DFT (PBE) predicts that the (001) surface of cubic RbF in Fm-3m (t_film = 8.2 Å) has a valence band maximum below the vacuum level of 5.63 eV.

DFT (PBEsol) predicts that the (001) surface of monazite-type SrCrO4 (t_film = 6.9 Å) (remark: doubtful) has a valence band maximum below the vacuum level of 7.41 eV.

DFT (PBE) gives the (11-20) surface of trigonal LuF3 in P-3m1 (t_film = 5.8 Å) a valence band maximum below the vacuum level of 8.28 eV.

DFT (PBE) gives a sheet of MnReS4 in P-1 (2 layers) (remark: doubtful) a valence band maximum below the vacuum level of 5.65 eV.

DFT (r2SCAN) predicts that an atomically thin sheet of Al2TeSe (remark: doubtful) has a valence band maximum below the vacuum level of 5.79 eV.

DFT (PBE) predicts that the (001) surface of orthorhombic TiO2 in Pnma (t_film = 9.1 Å) has a valence band maximum below the vacuum level of 6.57 eV. As measured, TiO2 (P42/mnm) has an ionisation energy of 7.36 eV (single crystal, (001) face, photoelectron spectroscopy).

DFT (r2SCAN) gives the (110) surface of chalcopyrite CuGaS2 (t_film = 11.3 Å) a valence band maximum below the vacuum level of 5.49 eV.

r²SCAN+rVV10 gives an atomically thin sheet of trigonal PtAsF in P3m1 (thickness of 2 layers) (remark: doubtful) a valence band maximum below the vacuum level of 4.58 eV.

PBE+D3(BJ) predicts that the (110) surface of halite (NaCl) (t_film = 16.1 Å) has a valence band maximum below the vacuum level of 6.28 eV. Measurements on NaCl (Fm-3m) find an ionisation energy of 8.54 eV (photoelectric threshold).

DFT (PBE) predicts that a sheet of H2Al2S3O (remark: doubtful) has a valence band maximum below the vacuum level of 4.94 eV.

BLYP predicts that the (001) surface of LaAsO3 in P21/m (18.2 Å film) has a valence band maximum below the vacuum level of 4.64 eV.

HSE06@PBE predicts that a thin (010)-oriented layer of GaAl2P3 (parent-cubic {110} orientation, with a thickness of about 12 Å) has a valence band maximum below the vacuum level of 6.02 eV.

PBE+D3(BJ) predicts that an atomically thin sheet of CdI2-type HfSe2 (thickness of 2 layers) has a valence band maximum below the vacuum level of 5.44 eV.

rev-vdW-DF2 predicts that an atomically thin sheet of rhombohedral GeSb2Te4 in R3m (number of layers: 1) (remark: doubtful) has a valence band maximum below the vacuum level of 4.76 eV.

DFT (PBEsol) gives the (11-20) surface of CuPt-type Ga2AsSb (t_film = 4.2 Å) a valence band maximum below the vacuum level of 5.06 eV.

PBE+D3(BJ) predicts that an atomically thin sheet of monoclinic NaGeI3 in P21/m (thickness of 2 layers) has a valence band maximum below the vacuum level of 5.94 eV.

DFT (PBE) predicts that an atomically thin sheet of trigonal PtS2 in P-3m1 (thickness of 4 layers) has a valence band maximum below the vacuum level of 5.31 eV.

DFT (PBEsol) predicts that the (11-20) surface of trigonal Ga3NAs2 in P3m1 (t_film = 3.7 Å) has a valence band maximum below the vacuum level of 5.55 eV.

HSE06@PBE gives the (0001) surface of α-quartz SiO2 in P3221 (9.1 Å film) a valence band maximum below the vacuum level of 9.76 eV. In the lab, SiO2 (amorphous) shows an ionisation energy of 9.4 eV.

DFT (r2SCAN) predicts that the (100) surface of tetragonal Sr2MgWO6 (t_film = 8.4 Å) has a valence band maximum below the vacuum level of 5.51 eV.

DFT (PBE) predicts that the (100) surface of tetragonal ZrOS in P4/nmm (t_film = 3.6 Å) has a valence band maximum below the vacuum level of 6.41 eV.

hybrid DFT (HSE06) gives the (110) surface of rocksalt NaI (t_film = 4.5 Å) a valence band maximum below the vacuum level of 6.51 eV. Measurements on NaI (Fm-3m) find an ionisation energy of 7.3 eV (photoemission threshold).

DFT (PBEsol) predicts that the (11-20) surface of rhombohedral In2PAs in R3m (t_film = 8.5 Å) has a valence band maximum below the vacuum level of 5.07 eV.

PBEsol+D3 predicts that the (001) surface of θ-Al2O3 in C2/m (22.0 Å film) has a valence band maximum below the vacuum level of 6.70 eV.

DFT (PBEsol) gives the (110) surface of chalcopyrite CdGeAs2 in I-42d (t_film = 6.3 Å) a valence band maximum below the vacuum level of 5.11 eV.

DFT (PBE) predicts that the (0001) surface of CO2 in P3121 (4.6 Å film) has a valence band maximum below the vacuum level of 9.36 eV.

DFT (LDA) gives the (11-20) surface of rhombohedral NaSbTe2 in R-3m (t_film = 4.4 Å) a valence band maximum below the vacuum level of 4.64 eV.

DFT (LDA) predicts that the (11-20) surface of trigonal MgCd2PAs in P3m1 (t_film = 6.3 Å) has a valence band maximum below the vacuum level of 5.09 eV.

DFT (PBE) gives the (010) surface of HfTiO4 in P21/m (3.6 Å film) a valence band maximum below the vacuum level of 7.81 eV.

PBEsol+D3(BJ) predicts that the (11-20) surface of InBP2 in R3m (7.3 Å film) has a valence band maximum below the vacuum level of 4.95 eV.

r²SCAN+rVV10 predicts that the (11-20) surface of rhombohedral ZnHgTe2 in R3m (t_film = 9.1 Å) has a valence band maximum below the vacuum level of 5.38 eV.

DFT (LDA) predicts that a sheet of PbSe (remark: doubtful) has a valence band maximum below the vacuum level of 6.62 eV.